Task: estimate the HSE06 result for the orthorhombic SnSiO4(010) surface (space group Cmmm) (9.7 Å film).
Answer: VBM depth below vacuum 8.10 eV

Task: estimate the LDA result for an atomically thin sheet of rhombohedral cadmium(II) chloride (space group R-3m) (3 layers).
Answer: VBM depth below vacuum 8.12 eV

Q: What does PBE0@PBE give for the rhombohedral GaInO3(0001) surface (space group R-3) (14.1 Å film)?
A: The VBM depth below vacuum is 7.85 eV.

Q: What does HSE06 give for a (11-20)-oriented slab of MgZnSe2 (about 8 Å thick ({110} on the underlying cubic axes), with O for the outermost Se)?
A: The VBM depth below vacuum is 6.04 eV.

Q: What does WC give for the tetragonal AlB2N3(100) surface (space group I-4m2) (5.4 Å film)?
A: The VBM depth below vacuum is 5.73 eV.

Q: What does GGA-PBE give for the trigonal Cd4As2S(11-20) surface (space group P3m1) (8.9 Å film)?
A: The VBM depth below vacuum is 5.06 eV.

Q: What does GGA-PBE give for the orthorhombic tin(II) sulfide(010) surface (space group Pnma) (4.0 Å film)?
A: The VBM depth below vacuum is 5.06 eV.
Measurements on SnS (Pnma) find an ionisation energy of 4.71 eV (single crystal, 300 K, XPS).

Task: estimate the PBE+D3(BJ) result for an atomically thin sheet of 3R-gallium(II) selenide (1 layer).
Answer: VBM depth below vacuum 5.84 eV
In the lab, GaSe (P-6m2) shows an ionisation energy of 5.4 eV (ultraviolet photoemission in ultrahigh vacuum).

Task: estimate the GGA-PBE result for the trigonal InGaNAs(11-20) surface (space group P3m1) (5.6 Å film).
Answer: VBM depth below vacuum 5.07 eV

Task: estimate the RPBE result for a (001)-oriented surface of villiaumite (sodium fluoride) (11.4 Å film).
Answer: VBM depth below vacuum 6.46 eV

Q: What does LDA give for the rhombohedral InBP2(11-20) surface (space group R3m) (5.4 Å film)?
A: The VBM depth below vacuum is 4.51 eV.

Task: estimate the GGA-PBE result for the phenacite-type germanium(IV) nitride(0001) surface (4.7 Å film).
Answer: VBM depth below vacuum 6.10 eV

Q: What does RPBE give for an atomically thin sheet of GeCrTe3?
A: The VBM depth below vacuum is 4.46 eV.

Q: What does LDA give for the (100) surface of rutile GeO2 (space group P42/mnm) (4.4 Å film)?
A: The VBM depth below vacuum is 8.89 eV.

Q: What does HSE06@PBE give for an atomically thin sheet of Bi2Sb2SeS3Te2?
A: The VBM depth below vacuum is 6.14 eV.

Task: estimate the GGA-PBE result for the monoclinic MgZn2S3(010) surface (space group Cm) (11.5 Å film).
Answer: VBM depth below vacuum 5.93 eV